Computed values

* Ga2 Mg1 Ti1 [P4/mmm], -0.8% uniaxial strain along [001]: DFT (PBEsol) cell volume per atom 16 A^3/atom
* P4 Sc3 Y1 [Pm-3m]: vdW-DF3-opt1 cell volume per atom 19 A^3/atom
* Al2 As2 Ga1 P1 [P3m1], -1.2% biaxial strain in the (0001) plane: r2SCAN meta-GGA cell volume per atom 22 A^3/atom
* Cu2 Ge1 Mg1 S1 Se3 [Cm], at 2 GPa: DFT (PBEsol) cell volume per atom 21 A^3/atom
* CaMnC2O6 [R-3]: r2SCAN meta-GGA cell volume per atom 11 A^3/atom
* Pt1 Te2 [P-3m1]: SevenNet-l3i5 (machine-learned potential) cell volume per atom 26 A^3/atom [measured: volume 24.43 Å³/atom (diffraction)]
* Ag3 K1 Rb2 Sb2 [R-3m]: r2SCAN meta-GGA cell volume per atom 33 A^3/atom
* Ag5 Hf1 [P4/mmm]: optB88-vdW cell volume per atom 19 A^3/atom
* B1 Pt3 Y1 [P4mm]: DFT-LDA cell volume per atom 15 A^3/atom
* As1 Bi1 Ga2 [R3m]: DFT (PBEsol) cell volume per atom 27 A^3/atom
* Al1 Nb1 Pd2 [P4/mmm], at 4 GPa: r2SCAN meta-GGA cell volume per atom 15 A^3/atom
* Br1 Cl1 Ge1 Y2 [C2/m]: DFT-LDA cell volume per atom 26 A^3/atom
* MgSn4Se5 [R-3m], +0.5% biaxial strain in the (0001) plane: PET-OMat-S (machine-learned potential) cell volume per atom 27 A^3/atom
* Ag1 Al1 Hg2 Te4 [I-42m], at 1.5 GPa: DFT (PBEsol) cell volume per atom 31 A^3/atom
* ordered Mg0.4Zn0.6Se0.6Te0.2S0.2 [Cm]: MACE-MPA-0+D3(BJ) (machine-learned potential) cell volume per atom 24 A^3/atom
* ordered Sr0.5Ca0.5AgNiSi2 [C222]: HSE06 hybrid DFT cell volume per atom 18 A^3/atom
* AuGaSe2 [I-42d]: HSE06 hybrid DFT cell volume per atom 25 A^3/atom
* Hf1 Pd1 Ta1 Ti1 [P4mm]: r2SCAN meta-GGA cell volume per atom 18 A^3/atom
* PtAlF6 [C2/m]: rVV10 cell volume per atom 13 A^3/atom
* Cu2 Mg1 Sc1 [Fm-3m], +1% biaxial strain in the (111) plane: r2SCAN meta-GGA cell volume per atom 16 A^3/atom
* Si1 Zn5 [P-62m]: r2SCAN meta-GGA cell volume per atom 15 A^3/atom
* ordered Sc3Hf0.5Zr0.5Cu2 [I4/mmm]: PET-OMat-S (machine-learned potential) cell volume per atom 19 A^3/atom
* La2 O3 Y1 [P-3m1]: rSCAN cell volume per atom 16 A^3/atom
* Bi1 La2 O2 P1 Pd2 [P4mm], at 2.5 GPa: HSE12s cell volume per atom 19 A^3/atom
* NbPtIr4 [F-43m]: HSE06 hybrid DFT cell volume per atom 16 A^3/atom
* B2 Ga1 P3 [P3m1], at 4 GPa: SevenNet-0 (machine-learned potential) cell volume per atom 14 A^3/atom
* Se2 Sn1 Zn1 [R3m], at 4 GPa: rVV10 cell volume per atom 26 A^3/atom
* SrZrPt2Zn2 [P-3m1]: PET-OMAD-S (machine-learned potential) cell volume per atom 20 A^3/atom
* Cu5 Ni1 Pt2 [I4/mmm], +2% biaxial strain in the (100) plane: PET-OMAD-S (machine-learned potential) cell volume per atom 12 A^3/atom
* Au1 C2 Hf4 Si1 [P-6m2]: DFT-LDA cell volume per atom 15 A^3/atom
* Ac1 F6 Ga1 [R-3m], at 8 GPa: r2SCAN+SOC cell volume per atom 12 A^3/atom
* Ge2 Sc1 [Cmcm], -1% biaxial strain in the (001) plane: mBEEF cell volume per atom 18 A^3/atom